[PET-MAD-S 1.6 (machine-learned potential)] Pd8GaGe2 in Immm, (001) surface, 17.4 Å film: E_surf = 1.35 J/m2
[r²SCAN] Au2CuSn4 in C2/m: smallest interatomic separation = 2.679 Å
[PBEsol] TaRhCu2Ni2 in Imm2: formation enthalpy = -0.22 eV atom⁻¹
[LDA] Ga-III, (1 0 0) surface, d_slab = 11.2 Å: E_surf = 0.70 J/m2 [expt.: Ga (Cmce): mean surface energy 0.77 J/m² (293 K)]
[HISS] CsCl-type CaPd in Pm-3m, (1 1 0) surface, d_slab = 14.7 Å: vacuum work function = 3.07 eV
[r²SCAN] Ta3Mo3Al2C4 in P-3m1, v(Ta)^0 defect (3-fold site), 48-atom simulation cell (remark: doubtful: the cells may differ in a second way, such as a distortion that only some of them made, so their differences needn't come from the stated change): max. displacement of host atoms = 0.139 Å
[optB86b-vdW] Pt5Al3 in Pbam: density of states N(E) averaged over approximately EF ± 0.4 eV = 0.293 states/eV per atom
[r²SCAN] Cd3HgS2SeTe in Amm2: formation enthalpy = -0.56 eV atom⁻¹
[r²SCAN+D3(BJ)] ZrI4 in C2/c, v(Zr)^0 defect, 40-atom simulation cell: calculated largest gap near EF = 1.227 eV, calculated highest occupied to lowest unoccupied eigenvalue gap = 1.227 eV
[r²SCAN] ZrP in R3m, neutral P vacancy (site 2 of 2), 28-atom cell, P-rich: formation enthalpy = 3.91 eV
[r²SCAN+SOC] MgIr2Sn2 in P-3m1 (remark: doubtful: it includes the strain energy of another functional's geometry): formation enthalpy = -0.32 eV atom⁻¹
[LDA] PdSe6I2 in P-1, 2D form, 3 monolayers: calculated smallest direct gap = 0.805 eV
[PBEsol] C15 TiCo2, Fe(Co) defect, 1 out of 16 (remark: doubtful): net magnetic moment of the simulation cell (spin only) = 1.21 Bohr magnetons
[r²SCAN] HfPdNiAl in P-3m1, (10-10) surface, d_slab = 10.8 Å: average distance from each atom to its closest neighbor = 2.487 Å, film thickness measured between the outermost atomic centers = 9.634 Å, smallest interatomic separation = 2.383 Å
[PBEsol] In2GaP2As in I-4m2: volume per atom = 24.4 Å³ per atom
[TASK] SrTlO2Br in P2_1/m: effective mass of electrons = 0.87 m₀
[r²SCAN] CaIrGa3 in I4mm: lattice parameter a = 4.254 Å, length of lattice vector c = 10.64 Å, calculated density = 7.617 g/cc, average distance from each atom to its closest neighbor = 2.593 Å, smallest interatomic separation = 2.412 Å
[PBEsol] Ti2Ir2In in P4/mbm, v(Ir)^0 defect, 40-atom simulation cell: density of states N(E) averaged over approximately EF ± 0.4 eV = 0.688 states/eV per atom
[HSE06] In3GaAl4SbAs7 in Pm: volume per atom = 25.6 Å³ per atom
[r²SCAN+rVV10] PbCdSnS3 in P3m1: effective mass of electrons = 0.27 m₀
[PBEsol] CoGa2Al6 in P-62m: lowest ω_opt(Γ) (< 0 if imaginary) = 93.53 cm-1
[r²SCAN] Mg4MnPd5 in P4/mmm, (1 1 0) surface, d_slab = 8.5 Å (remark: not the ground state): near-EF spin polarization = -9.15 %, maximum spin magnetic moment on a single atom = 4.425 Bohr magnetons
[r²SCAN] ScTi3 in P63/mmc, neutral Sc vacancy, 24-atom cell, Ti-rich: formation enthalpy = 3.29 eV
[PBEsol] RuBiO4 in P2_1/c, (0 0 1) surface, d_slab = 3.7 Å: E_surf = 0.58 J/m2
[r²SCAN] rutile SnO2 in P42/mnm, Ag substituting for Sn, 1 in 8 (remark: doubtful): net magnetic moment of the simulation cell (spin only) = 0.500 Bohr magnetons, maximum spin magnetic moment on a single atom = 0.177 Bohr magnetons
[PBEsol] Co4Ni3 in P6_3/m: volume per atom = 10.4 Å³ per atom
[r²SCAN] Pt3Cu2Al10 in C2/m, Pt(Al)^0 defect (site 1 of 5), 45-atom simulation cell: density of states N(E) averaged over approximately EF ± 0.4 eV = 0.355 states/eV per atom
[r²SCAN] Co7Cu in Fm-3m, Zn(Cu) defect, 1 out of 4: density of states N(E) averaged over approximately EF ± 0.4 eV = 0.889 states/eV per atom, near-EF spin polarization = -70.21 %, net magnetic moment of the simulation cell (spin only) = 51.34 Bohr magnetons, maximum spin magnetic moment on a single atom = 1.919 Bohr magnetons
[HSE06] PtN2 in Pa-3, Mn substituting for Pt, 6.25% Mn: calculated largest gap near EF = 1.411 eV, calculated highest occupied to lowest unoccupied eigenvalue gap = 1.411 eV, net magnetic moment of the simulation cell (spin only) = 3 Bohr magnetons, maximum spin magnetic moment on a single atom = 3.237 Bohr magnetons
[PBEsol] Np2Se5 in P4_2/nmc, (0 0 1) surface, d_slab = 15.5 Å: vacuum work function = 4.39 eV
[HISS] Ba2BiNbO6 in C2/c, Pb substituting for Ba (site 2 of 2), 1 in 8: calculated largest gap near EF = 4.449 eV, calculated highest occupied to lowest unoccupied eigenvalue gap = 4.449 eV [expt.: Ba2BiNbO6 (double perovskite, R-3): band gap 2.8 eV (film, 300 K, UV-vis-NIR absorption)]
[PBEsol] Zr2RuGe2 in P4/mbm: lowest ω_opt(Γ) (< 0 if imaginary) = -36.43 cm-1